According to DFT-r2SCAN, TiCd₆O₈ in Fm-3m (6 GPa) has a direction-averaged hole mass mh (harmonic mean) of 0.843 m0. At the DFT-r2SCAN level, Mn2B in I4/mcm (+3% biaxial strain in the (001) plane) shows a perpendicular strain ε⊥ along the (001) normal of -2.131 %. According to DFT (LDA), ruthenium(VIII) oxide (RuO₄) in C2/c (+2% (001) biaxial strain, out-of-plane dimension fixed) has an E_strain of 1.790 meV per atom and a direction-averaged in-plane stress σip (positive for tension) of 1.003 GPa. At the DFT-r2SCAN level, B-Ta2O5 in C2/c shows a direction-averaged hole mass mh (harmonic mean) of 3.900 m0. At the PET-MAD-S 1.6 (machine-learned potential) level, IrTaGe in P-43m shows a bulk elastic modulus of 142 GPa. At the PBEsol+DMFT level, Na2VS2F in C2/m (+2.25% shear strain between [010] and [100]) shows a largest persistent d-electron local moment in the paramagnet of 1.713 Bohr magnetons, a largest equal-time local magnetic moment of any d shell of 2.299 Bohr magnetons and a mass enhancement factor of 3.218. According to DFT-HSE06, RhCu₃Nb₄ in Pmmm (at the lattice parameters of Nb₄Ir₃Rh) has a calculated band gap of 0.0 eV. At the DFT-r2SCAN level, Pb in Im-3m (+1% uniaxial strain along [001]) shows a cell volume per atom of 31 A^3/atom. Measurements on unstrained Pb (Fm-3m) find a volume of 30.32 Å³/atom (diffraction). At the DFT-HSE06 level, WTa₃S₆ in R3 (remark: doubtful: it includes the strain energy of another functional's geometry) shows a ΔEf of -0.8 eV atom⁻¹. At the DFT-r2SCAN level, Pd3Fe7 in C2/m shows a density of electronic states g(E) within roughly 0.2 eV on either side of the Fermi level of 0.618 states/eV per atom, a DOS spin polarization near EF of -61.05 % and a maximum spin magnetic moment on a single atom of 3.172 Bohr magnetons. At the DFT-r2SCAN level, double perovskite ReMgSr₂O₆ shows an a-axis length of 5.560 angstrom, a c-axis lattice parameter of 7.960 angstrom, a calculated density of 6.500 g/cm3 and an average nearest-neighbor distance of 2.078 angstrom. In experiments on ReMgSr2O6 (I4/m), a = 5.578, c = 7.941 Å (tetragonal ordered double perovskite, 300 K, synchrotron powder x-ray diffraction). According to PBEsol+SOC, Cu₃Ta in Fm-3m has a cell volume per atom of 13 A^3/atom. According to DFT-r2SCAN, SbIn3S4Te2 in Cm has a cell volume per atom of 33 A^3/atom. According to DFT (LDA), NbLiS₂ in P-6m2 has a direction-averaged hole mass mh (harmonic mean) of 0.675 m0. At the DFT (LDA) level, Li₂MgSiS₄ in I-42m shows an elastic tensor component C13 of 38.45 GPa, an elastic tensor component C33 of 54.32 GPa, an elastic tensor component C44 of 22.26 GPa, a polycrystalline Poisson's ratio ν (Hill average) of 0.333, a polycrystalline P-wave velocity of 5.897 km/s and a transverse sound velocity vt of the polycrystalline aggregate of 2.948 km/s. According to DFT-HSE06, germania (GeO₂) in C2/m (uniaxially strained by -0.5% along [001]) has a calculated minimum direct band gap of 5.611 eV, an E_strain of 0.040 meV per atom and a uniaxial stress (+ tensile, − compressive) of -0.113 GPa. As measured, unstrained GeO2 (rutile, P42/mnm) has an optical gap of 5.35 eV (direct-allowed transition).